Simulation summary

compound	space group	case	method	result	expt.
ordered Hf0.5Zr0.5WC2	P2/m, #10	-	RPA@r2SCAN	enthalpy of formation -0.52 eV per atom	-
BeCaO2	I-42d, #122	under biaxial strain of +0.5% in the (001) plane	DFT (r2SCAN)	strong optical absorption onset E_onset at 10 μm⁻¹ 6.213 eV; reflectivity at 589 nm 9.220 %; n at 589 nm 1.872; 589 nm extinction coefficient 0.000; n at 193 nm 2.585; 193 nm extinction coefficient 0.345	-
CaCo2MgSi2	P-3m1, #164	-	PBEsol+DMFT	highest long-lived on-site d-electron moment in the paramagnetic (PM) phase 0.194 μB; largest equal-time local magnetic moment of any d shell 1.337 μB; QP mass enhancement 1.349	-
cobalt	Fm-3m, #225	-3% strain along [001], no Poisson relaxation	hybrid DFT (HSE06)	density of states within about 0.2 eV of the Fermi energy 0.416 states/eV per atom; near-E_F spin polarization -53.42 %; largest atomic spin magnetic moment 1.966 μB	Co (cubic close-packed (fcc), nanocrystalline, Fm-3m): ordered moment 1.8 μB (film, 21.6 nm, for Co, 300 K, SQUID magnetometry)
Mo3Ru2	R-3m, #166	-	MACE-MPA-0 (machine-learned potential)	enthalpy of formation 0.23 eV per atom	-
CoCu5Al4	P3m1	-	SevenNet-l3i5 (machine-learned potential)	mean atomic volume 13.3 Å³ per atom	-
Na2SbTe4Y	P2/m, #10	-	MACE-MPA-0 (machine-learned potential)	frequency of the lowest Γ-point optical mode (negative values denote imaginary frequencies) 36.30 1/cm	-
Co3NiPd2Pt2	I-4m2, #119	under biaxial strain of +0.75% in the (100) plane	DFT (PBEsol)	mean atomic volume 12.9 Å³ per atom	-